Computed values

Calculations on SrCaS4 in P4/nbm with PET-OMAD-S (machine-learned potential) yield a V/N of 21.5 Å3/atom.
With r2SCAN meta-GGA, we obtain for orthorhombic Be<sub>5</sub>STe<sub>4</sub> in Imm2, orthorhombic a V/N of 20.9 Å3/atom.
With DFT (PBEsol), we obtain for CsAsS3 in Immm a V/N of 30.5 Å3/atom.
Calculations on cubic ScAuLiAl in F-43m, cubic with BEEF-vdW yield a V/N of 16.8 Å3/atom.
With DFT (PBEsol), we obtain for GeMg4O5 in I4/mmm (at 20 GPa) a V/N of 9.2 Å3/atom.
Calculations on trigonal Re<sub>3</sub>S<sub>5</sub>Se in P3m1, trigonal with rev-vdW-DF2 (remark: doubtful: it relaxed to a cell whose proportions differ from the given one's by over 8%) yield a V/N of 17.8 Å3/atom.
With MACE-MPA-0 (machine-learned potential), we obtain for tetragonal Ru<sub>3</sub>ZnGe<sub>2</sub> in P4/mmm, tetragonal (at 9 GPa) a V/N of 13.3 Å3/atom.
With DFT-LDA, we obtain for Sr3Zn4Si2 in C2/m (+1.5% biaxial strain in the (001) plane) a V/N of 23.0 Å3/atom.
Calculations on COS in R3m with HSE06+D3 yield a V/N of 22.9 Å3/atom.
Calculations on tetragonal Sc<sub>2</sub>AuIn in P4/mmm, tetragonal with r2SCAN+SOC yield a V/N of 20.9 Å3/atom.
Calculations on rhombohedral LaAu in R-3m, rhombohedral with PET-OMat-S (machine-learned potential) (remark: doubtful: it relaxed to a cell whose proportions differ from the given one's by over 8%) yield a V/N of 30.4 Å3/atom.
Calculations on cubic W<sub>3</sub>Pb in Pm-3n, cubic with PET-OMAD-S (machine-learned potential) yield a V/N of 17.1 Å3/atom.
With r2SCAN+D3(BJ)-ATM+SOC, we obtain for rhombohedral YPd<sub>4</sub>Cu<sub>2</sub>Si in R-3m, rhombohedral (+1.5% biaxial strain in the (0001) plane) a V/N of 15.3 Å3/atom.
With r2SCAN meta-GGA, we obtain for SrCaY4O8 in F-43m (-1.6% biaxial strain in the (001) plane) a V/N of 16.1 Å3/atom.
Calculations on rhombohedral CuTiNS in R-3m, rhombohedral with PET-OMat-S (machine-learned potential) yield a V/N of 13.0 Å3/atom.
With DFT (PBEsol), we obtain for rhombohedral Li<sub>2</sub>ReO<sub>3</sub> in R-3c, rhombohedral (remark: not the ground state) a V/N of 8.7 Å3/atom. Experimentally, Li2ReO3 (R3c) has a volume of 8.79 Å³/atom (diffraction).
With optB88-vdW, we obtain for GaBAs2 in P-4m2 a V/N of 18.9 Å3/atom.
With SCAN+rVV10, we obtain for tetragonal Ag<sub>5</sub>Cu<sub>3</sub> in I4mm, tetragonal a V/N of 14.8 Å3/atom.
With HSE06 hybrid DFT, we obtain for CaInVF6 in P312 (-1% uniaxial strain along [0001]) a V/N of 18.3 Å3/atom.
With DFT-LDA, we obtain for zinc-blende tantalum(IV) carbide a V/N of 13.5 Å3/atom. In experiments on TaC (Fm-3m), the volume is 11.04 Å³/atom (diffraction).
With rev-vdW-DF2, we obtain for trigonal Re<sub>2</sub>VS<sub>4</sub>Te<sub>2</sub> in P3m1, trigonal a V/N of 20.9 Å3/atom.
With r2SCAN+rVV10, we obtain for alpha-tungsten monoboride (+1.5% uniaxial strain along [100]) a V/N of 10.4 Å3/atom. In the lab, unstrained WB (I41/amd) shows a volume of 10.27 Å³/atom (diffraction).
Calculations on rhombohedral Mo<sub>6</sub>Al<sub>7</sub> in R-3m, rhombohedral (-2% uniaxial strain along [0001]) with EAM (force field) (remark: doubtful: it relaxed to a cell whose proportions differ from the given one's by over 8%) yield a V/N of 16.1 Å3/atom.
With DFT (PBEsol), we obtain for orthorhombic Ga<sub>5</sub>Al<sub>3</sub>P<sub>8</sub> in Amm2, orthorhombic (-2% uniaxial strain along [001]) a V/N of 20.1 Å3/atom.